Simulation summary

PBEsol predicts that ordered W0.25Mo0.75 (space group Pmma, orthorhombic) has a maximum distance from W to its first-shell neighbors of 2.723 Å.
PBE gives rhombohedral LaGaO3 (space group R-3c) (-0.75% uniaxial strain along [0001]) an elastic strain energy of 0.521 meV/atom and a σ_uniaxial (tensile > 0) of -1.840 GPa.
PW91 predicts that Ga2AlNAs2 (space group Imm2, orthorhombic) has an E_f of -0.31 eV atom⁻¹.
PBEsol predicts that Na2MgGeO4 (space group C2/m) (+3% biaxial strain in the (001) plane, other dimensions held) has a ⟨d_NN⟩ of 2.057 Å, a shortest Ge–X distance (X in the first shell) of 1.881 Å and a maximum distance from Ge to its first-shell neighbors of 2.034 Å.
PBE+D3(BJ) predicts that ordered MgBr1.5I0.5 (space group P3m1, trigonal) (+3% uniaxial strain along [11-20], other dimensions held) has an elastic strain energy of 4.044 meV/atom and a σ_uniaxial (tensile > 0) of 1.550 GPa.
GFN1-xTB (tight binding) predicts that Ge3Si (space group R3m) (+2.4% biaxial strain in the (11-20) plane, other dimensions held) has an elastic strain energy of 13.35 meV/atom and a mean in-plane stress σ_∥ (positive = tensile) of 3.504 GPa.
LDA predicts that HfCo2 (space group Fd-3m, cubic) has a near-Fermi-level density of states (DOS, window half-width ≈ 0.2 eV) of 1.264 states/eV per atom.
RPBE gives manganese sulfide (space group P6_3/mmc, hexagonal) a maximum atom-resolved spin moment of 3.173 Bohr magnetons. When MnS (α, Fm-3m) is measured, the ordered moment is 5 μB (for Mn, low temperature, neutron diffraction).
BLYP+D3 predicts that wurtzite gallium phosphide (-1.6% uniaxial strain along [0001]) has a theoretical E_g (direct) of 1.134 eV. When GaP (wurtzite, P63mc) is measured, the band gap is 2.13 eV (nanostructure, 4 K).
PBE gives hafnium germanate (space group Pmn2_1, orthorhombic) an average electron effective mass of 0.35 m0.
HSE06@PBE gives a 2D sheet of Bi2Se2Te (-1% biaxial strain in its plane) a theoretical E_g (direct) of 1.792 eV.
PBE predicts that ordered Pb2ZnSe0.5Te2.5 (space group Pm, monoclinic) (remark: doubtful: the result may have an error that comes from the set-up or the analysis) has an average electron effective mass of 0.39 m0.
PBEsol predicts that Pb2TiSnO6 (space group Pmm2, orthorhombic) has a volume of 13.2 A^3/atom.
HSE06 predicts that a sheet of PbPS3 (+2% biaxial strain in its plane) has a theoretical band gap of 2.65 eV.
PBEsol predicts that MoTaN2 (space group P4/mmm, tetragonal) has a volume of 10.2 A^3/atom.
rigid-ion Morse (force field) gives Ba2SnZrO6 (space group P4/mmm, tetragonal) an elastic stiffness constant C44 of 89.48 GPa, a ν_VRH of 0.252, a longitudinal wave velocity of the polycrystalline aggregate of 6.691 km/s, an aggregate shear-wave velocity V_S of 3.851 km/s and a Debye characteristic temperature from elastic data of 523.0 K.